- Ca5In2Sb6 (Pbam), temperature: 600, carriers: electrons, doping: 19: AMSET, without screening, in r2SCAN with spin-orbit coupling AMSET-calculated electron mobility μe at 600 K 36 cm²/(V s), n-type Seebeck coefficient S (10¹⁹ cm⁻³, 600 K, AMSET) -281 uV/K, maximum n-type power factor at 600 K (AMSET) 9.5 μW/(cm K²)
- PbCu2O2 (C2/c, no. 15): HSE calculated Eg^dir 1.91 eV, density ρ 7.83 g cm⁻³, signed distance to the hull of all other phases (positive above) 0 meV atom⁻¹ [measured: band gap = 1.7 eV (powder, optical measurement)]
- MgAl2GeN4 (Pmn21, no. 31): r²SCAN formation enthalpy -1.18 eV atom⁻¹
- LiGaGe2O6 (C2/c, no. 15): r2SCAN+U density ρ 5.00 g cm⁻³, signed distance to the hull of all other phases (positive above) 25 meV atom⁻¹
- CdSi2O5 (Pbam, no. 55), temperature: 300, mass of: Cd, mass: 40.1: Boltzmann equation in the hybrid HSE06, with Cd's mass set to 40.1 direction-averaged lattice thermal conductivity κ_lat at room temperature from the HSE06 phonon BTE with one element's atomic mass altered 10.00 W m⁻¹ K⁻¹, largest principal value of the HSE06 BTE lattice thermal conductivity tensor at room temperature after mass substitution on one element 12.86 W m⁻¹ K⁻¹, lowest directional κL at room temperature from the HSE06 phonon Boltzmann transport equation with one element's mass modified 7.59 W m⁻¹ K⁻¹, HSE06 BTE anisotropy factor of κ_lat (max/min over directions) at room temperature with the mass of one atomic species changed 1.69, average κL without isotope scattering at room temperature (HSE06 BTE, one element's mass modified) 10.10 W m⁻¹ K⁻¹, HSE06-BTE average phonon linewidth normalized by frequency at room temperature with mass substitution on one element 1.48 %
- FeSbSe (P21/c, no. 14), (1 0 0) face, no spin: r2SCAN+rVV10 E_surf 1.32 J/m²
- Fe5Pt (Cmmm, no. 65): r²SCAN principal plasma energy ratio ħω_p,mid/ħω_p,max 0.99, solar absorptance of a flat surface 35 %, daylight transmittance at a film thickness of 10 nm 25 %, plasmonic figure of merit −ε′/ε″ at 633 nm 0.28, reflectance at 633 nm 59 %, polarization contrast in reflectance at 633 nm 3 points
- Zr2Te3 (C2/m, no. 12), (0 0 1) face: r²SCAN vacuum work function 3.65 eV
- Cs2Pt3Se4 (Fmmm): r²SCAN density ρ 7.19 g cm⁻³, signed distance to the hull of all other phases (positive above) -18 meV atom⁻¹, E_coh 4.01 eV atom⁻¹
- K2As2P (Fmmm, no. 69): a fit to the RPA's screening (on r2SCAN's bands) screening wave vector 1.13 Å⁻¹
- PdTe2 (P-3m1): rev-vdW-DF2 formation enthalpy -0.34 eV atom⁻¹ [measured: formation enthalpy = -75.75 kJ/mol (298.15 K, solution calorimetry)]
- HgCdSeS (R3m, no. 160), (11-20) face: r²SCAN ionisation energy 5.75 eV
- NaZn2GaSe4 (I-42m, no. 121): ensemble Monte Carlo (on r2SCAN's valleys corrected by HSE06) transient electron drift velocity averaged over the initial 50 nm at 100 kV/cm 2.64 10⁷ cm/s, electron drift velocity at 100 kV/cm 1.02 10⁷ cm/s
- Hf3CBi (Pm-3m): Meep, on r2SCAN+rVV10 WGP extinction ratio at 193 nm 17.5 dB, TM transmittance of the wire-grid polarizer at 193 nm 32 %
- BaZnSbF (P4/nmm, no. 129): r²SCAN formation enthalpy -2.01 eV atom⁻¹
- Pb3(BO3)2 (C2/m, no. 12): r2SCAN+rVV10 magnetization M 0.00 Bohr magnetons per atom
- Ba3Pd2Au3 (Cmcm): GGA-PBEsol density ρ 9.11 g cm⁻³, signed distance to the hull of all other phases (positive above) 49 meV atom⁻¹, density of states at the Fermi energy 0.35 per eV per atom
- Sr3GaN3 (P63/m, no. 176): HSE highest principal lattice thermal conductivity at room temperature from the Peierls–Boltzmann equation with the HSE06 hybrid functional 6.37 W m⁻¹ K⁻¹, HSE06 isotope effect P = κ_pure/κ_nat − 1 on the lattice thermal conductivity at room temperature 0.3 %
- Tb2CTe (R-3m, no. 166): r²SCAN formation enthalpy -1.09 eV atom⁻¹
- SrMgCr(PO4)2 (P-1, no. 2): r2SCAN+U r2SCAN+U BTE phonon MFP at 50% thermal conductivity accumulation at room temperature 13.7 nm, four-phonon contribution to the total scattering rate of heat-carrying phonons at room temperature (BTE, r2SCAN+U) 22.2 %
- LaZnPO (P4/nmm, no. 129): r2SCAN+rVV10 formation enthalpy -2.12 eV atom⁻¹
- InSn2S4 (Cmmm, no. 65): r2SCAN+rVV10 ħω_p,a 3.67 eV, ωp (E ∥ b) 4.15 eV, plasma frequency for light polarized along c 3.77 eV, maximum plasma frequency over all directions 4.15 eV
- Si2Te (P2/c, no. 13), temperature: 300: r2SCAN+rVV10 fractional four-phonon contribution to the inverse lifetime of heat-carrying phonons at room temperature from Boltzmann transport theory at the r2SCAN level 13.0 %, mean free path above which phonons carry half of the heat at room temperature (Boltzmann transport, r²SCAN) 25.4 nm
- HgZrS2 (C2/m, no. 12): r2SCAN+rVV10 cell volume per atom 25.0 Å³ per atom